DFT results

MnCsBr3 (space group P63/mmc, hexagonal), -2% equibiaxial strain in (0001) / PBEsol+U (remark: not the ground state) / largest local magnetic moment (spin contribution) 4.634 μB / E_strained − E_unstrained 3.083 meV atom⁻¹ / average in-plane stress (σxx + σyy)/2 (tensile > 0) -0.816 GPa [experiment: unstrained MnCsBr3 (CsNiCl3 type, P63/mmc): ordered moment = 3.5 μB (for Mn, 4.5 K)]
Nb2NiO6 (space group P-421m, tetragonal) / DFT-HSE06 / largest local magnetic moment (spin contribution) 1.727 μB / total energy with respect to the Cmmm-ordered phase -36.94 meV atom⁻¹
Mn3CdSe2Te2 (space group R3m, rhombohedral) / DFT-r2SCAN (remark: not the ground state) / largest local magnetic moment (spin contribution) 4.462 μB
V2AgO6 (space group P-1), at 2 GPa / DFT-HSE06 (remark: doubtful: the run may have ended in a false, metastable or unconverged electronic or spin state) / largest local magnetic moment (spin contribution) 0.195 μB
MnPdPtO6 (space group P-31c), spins ferromagnetic / rev-vdW-DF2 / largest local magnetic moment (spin contribution) 2.742 μB
CoNa5SeO2 (space group P4/mmm, tetragonal) / AM05+U+SOC / largest local magnetic moment (spin contribution) 1.913 μB / maximum magnitude of the site-projected orbital moment 0.009 μB
VTe (space group Cmcm, orthorhombic) / DFT-r2SCAN / largest local magnetic moment (spin contribution) 2.282 μB
MnNF (space group Pmn21, orthorhombic), pressure: 2 GPa / DFT-r2SCAN / largest local magnetic moment (spin contribution) 2.520 μB
VMg2O3 (space group C2/m, monoclinic) / DFT-HSE06 / largest local magnetic moment (spin contribution) 2.546 μB
Heusler MnCo2Si (space group Fm-3m), -2% biaxial strain in the (111) plane / DFT (LDA) / largest local magnetic moment (spin contribution) 2.811 μB / E_strained − E_unstrained 14.80 meV atom⁻¹ / average in-plane stress (σxx + σyy)/2 (tensile > 0) -11.54 GPa [experiment: unstrained MnCo2Si (L21, Fm-3m): ordered moment = 3.6 μB (for Mn)]
CuSr2F6 (space group Cmce, orthorhombic) / DFT-r2SCAN / largest local magnetic moment (spin contribution) 0.754 μB
IrSr2O4 (space group P4/mmm, tetragonal), (100) biaxial strain, ε∥ = -3%, ε⊥ = 0 / DFT-r2SCAN / largest local magnetic moment (spin contribution) 1.645 μB / E_strained − E_unstrained 19.32 meV atom⁻¹ / average in-plane stress (σxx + σyy)/2 (tensile > 0) -6.355 GPa [experiment: unstrained IrSr2O4 (tetragonal layered perovskite, I41/acd): ordered moment = 0.36 μB (single crystal, for Ir, single-crystal neutron scattering)]